DFT results

Zn₅Cu₇Sr (space group Imm2) was studied in r2SCAN meta-GGA, where its enthalpy of formation equals -0.07 eV atom⁻¹.
Within r2SCAN+rVV10, CsHgIBr2 (space group P21/m) is found to have a shortest Hg–Br bond length of 2.62 Å, a shortest Hg–I bond length of 2.67 Å and a shortest Cs–Br bond length of 3.79 Å.
Within r2SCAN meta-GGA, Ga₃IrZr₂ (space group P6₃/mmc) is found to have a DOS at the Fermi level (SOC included) of 0.63 per eV per atom.
Within r2SCAN meta-GGA, Al₈Sc₃Y (space group R3m) is found to have an Y 4d electron count per atom (filled states) of 2.3, a normalized first moment of the occupied Y 4d projected density of states about EF of -1.92 eV, a Sc 3d electron count per atom (filled states) of 1.9, a normalized first moment of the occupied Sc 3d projected density of states about EF of -1.39 eV, an Al 3p electron count per atom (filled states) of 2.4 and a normalized first moment of the occupied Al 3p projected density of states about EF of -3.32 eV.
Within r2SCAN meta-GGA, tetragonal CeC2 (space group I4/mmm) is found to have a bulk elastic modulus of 82 GPa.
C11H15N3O2 (space group C2/c) was studied in r2SCAN+rVV10, where its average electron effective mass equals 4.00 m_e.
Cu₈PdSc₃ (space group P3m1) was studied in r2SCAN meta-GGA, where its Sc 3d electron count per atom (filled states) equals 1.9, its normalized first moment of the occupied Sc 3d projected density of states about EF equals -2.24 eV, its Pd 4d electron count per atom (filled states) equals 9.4, its normalized first moment of the occupied Pd 4d projected density of states about EF equals -3.00 eV, its Cu 3d electron count per atom (filled states) equals 9.7 and its normalized first moment of the occupied Cu 3d projected density of states about EF equals -3.31 eV.
CaAsO₂Br (space group P2₁/m) was studied in r2SCAN meta-GGA, where its cell volume per atom equals 18.9 A^3/atom.
Zr₂Y (space group Cmcm) was studied in r2SCAN meta-GGA, where its plasma frequency equals 2.85 eV, its √⟨v_F²⟩ equals 3.00 ×10⁵ m/s, its ρ·λ equals 19.6 ×10⁻¹⁶ Ω m², its minimum plasma energy ħω_p equals 2.47 eV, its maximum plasma energy ħω_p equals 3.46 eV and its resistivity × MFP along the best axis equals 13.6 ×10⁻¹⁶ Ω m².
YAg₂Cs₃F₉ (space group P3̄m1) was studied in r2SCAN meta-GGA, where its 4d-projected local density of states at the Fermi level per eV per silver atom equals 0.99, its 4d-projected local density of states at the Fermi level per eV per yttrium atom equals 0.017 and its 2p-projected local density of states at the Fermi level per eV per fluorine atom equals 0.12.
SnPd₁₄Te (space group P4/mmm) was studied in r2SCAN meta-GGA, where its mean atoms-in-molecules (AIM) basin volume for Pd equals 15.5 Å³, its mean atoms-in-molecules (AIM) basin volume for Sn equals 15.1 Å³ and its mean atoms-in-molecules (AIM) basin volume for Te equals 17.8 Å³.
RuFe₃Ti₄ (space group P4/mmm) was studied in r2SCAN meta-GGA, where its enthalpy of formation equals -0.37 eV atom⁻¹.
Within r2SCAN meta-GGA, Ba2SbO2Se2 (space group I4/mmm) is found to have a principal EFG component Vzz at the Ba site of 7.84 ×10²¹ V/m², a barium electric field gradient (EFG) asymmetry parameter of 0.00, an absolute value of eQV_zz/h at the barium nucleus of 44.7 MHz, a highest NQR transition frequency for Ba of 22.4 MHz, a principal EFG component Vzz at the Sb site of -16.8 ×10²¹ V/m² and an antimony electric field gradient (EFG) asymmetry parameter of 0.00.
Within r2SCAN+rVV10, C13H14OS (space group P-1) is found to have a shortest C–H bond length of 1.08 Å, a nearest-neighbour spacing d(C–C) of 1.35 Å, a shortest C–O bond length of 1.36 Å and a shortest C–S bond length of 1.65 Å.
MoMn2P (space group Cmcm) was studied in r2SCAN meta-GGA, where its mean atoms-in-molecules (AIM) basin volume for Mo equals 15.3 Å³, its mean atoms-in-molecules (AIM) basin volume for Mn equals 10.7 Å³ and its mean atoms-in-molecules (AIM) basin volume for P equals 14.8 Å³.
Within r2SCAN meta-GGA, Ba2Zn2Ga3 (space group C2/m) is found to have a volume-normalized absorption cross section of a small nanosphere in water (400–700 nm) of 16 μm²/μm³ and a volume-normalized absorption cross section of a small nanosphere in water (700–1350 nm) of 6.0 μm²/μm³.
In₄Au₃La (space group P4/mmm) was studied in r2SCAN meta-GGA, where its calculated band gap equals 0.00 eV.
La2RuAgGa (space group P21/m) was studied in r2SCAN meta-GGA, where its cell volume per atom equals 24.7 A^3/atom.
C₆H₄BF₃N₂Se (space group P1̄) was studied in r2SCAN+rVV10 shifted to the HSE06 gap, where its photon energy at which the direct absorption coefficient reaches 1 μm⁻¹ equals 2.89 eV, its calculated absorption onset relative to the band gap equals 0.20 eV, its photon energy at which the direct absorption coefficient reaches 10 μm⁻¹ equals 3.11 eV, its absorption coefficient at 589 nm from direct transitions equals 0.00 per μm and its η_max of an ideal 0.5 μm thick solar cell (direct transitions only) equals 5.7 %.
Cs3Bi7Se12 (space group Cm) was studied in r2SCAN+rVV10, where its cell volume per atom equals 33.0 A^3/atom. Experimentally, Cs3Bi7Se12 (Cm) has a volume of 33.29 Å³/atom (293 K, diffraction).
99Ru Mössbauer spectroscopy of RuCoCe₂ (space group Pmmn) was studied in r2SCAN meta-GGA, where its Ru isomer shift relative to Ru metal equals -0.10 mm/s, its signed quadrupole coupling constant (QCC) of Ru equals -1.66 mm/s, its principal EFG component Vzz at the Ru site equals -21.5 ×10²¹ V/m² and its ruthenium electric field gradient (EFG) asymmetry parameter equals 0.45.
Na₃VO₄·3H₂O (space group R3) was studied in r2SCAN meta-GGA, where its band gap pressure coefficient equals 7.7 meV/GPa, its calculated volume deformation potential of the band gap aV equals -0.36 eV, its calculated logarithmic volume derivative of the minimum direct bandgap equals -0.39 eV and its modulus of hydrostatic compression equals 46.8 GPa.
dirubidium telluride (Rb₂Te) (space group P6₃/mmc) was studied in r2SCAN+rVV10, where its principal EFG component Vzz at the Te site equals -1.32 ×10²¹ V/m² and its tellurium electric field gradient (EFG) asymmetry parameter equals 0.00.
InPtPdGd (space group P6₃mc) was studied in r2SCAN meta-GGA, where its mean Bader charge on gadolinium atoms equals 1.66 e, its mean Bader charge on palladium atoms equals -0.79 e, its mean Bader charge on platinum atoms equals -1.34 e and its mean Bader charge on indium atoms equals 0.47 e.
C₃HI₂NS (space group P2₁/c) was studied in HSE06 hybrid DFT, where its calculated band gap equals 3.83 eV.
CsCl-type rubidium bromide (space group Pm3̄m) was studied in HSE06 hybrid DFT, where its calculated direct band gap equals 5.57 eV and its bandgap calculated with spin–orbit coupling (SOC) equals 5.37 eV. Experiment gives RbBr (rocksalt, Fm-3m) a band gap of 7.4 eV.
Within r2SCAN+rVV10, C₉H₁₂N₄O (space group P1̄) is found to have a distance to the convex hull of 203 meV per atom, a cohesive energy of 4.71 eV atom⁻¹ and a density ρ of 1.44 g cm⁻³.
Within r2SCAN+rVV10, HoTlSe₂ (space group R3̄m) is found to have an E(VB) − E(VB−1) of 1.00 eV.
Within r2SCAN meta-GGA, Cu₅Pt₆P (space group C2/m) is found to have an unscreened Drude plasma frequency ħω_p of 5.11 eV, a minimum unscreened plasma energy over polarizations of 4.39 eV, a plasmonic figure of merit −ε′/ε″ at 633 nm of 0.13, a solar-weighted absorptance of an optically thick sample of 38 %, a luminous transmittance of a 10 nm thick film of 21 % and a hyperbolic window width of 0.00 eV.
Ti₄La₃O₁₂ (space group Pnma) was studied in r2SCAN+U, where its distance to the convex hull equals 11 meV per atom and its density ρ equals 5.65 g cm⁻³.
Within r2SCAN meta-GGA, LiSc2Ir (space group Fm-3m) is found to have an unscreened Drude plasma frequency ħω_p of 4.01 eV, a lowest plasmon energy of 11.32 eV, a solar-weighted absorptance of an optically thick sample of 52 %, a luminous transmittance of a 10 nm thick film of 34 % and an average imaginary part of the interband relative permittivity (800–2500 nm) of 19.
Within r2SCAN meta-GGA, La₆O₅N (space group C2/m) is found to have a N 2p electron count per atom (filled states) of 3.9 and a normalized first moment of the occupied N 2p projected density of states about EF of -3.18 eV.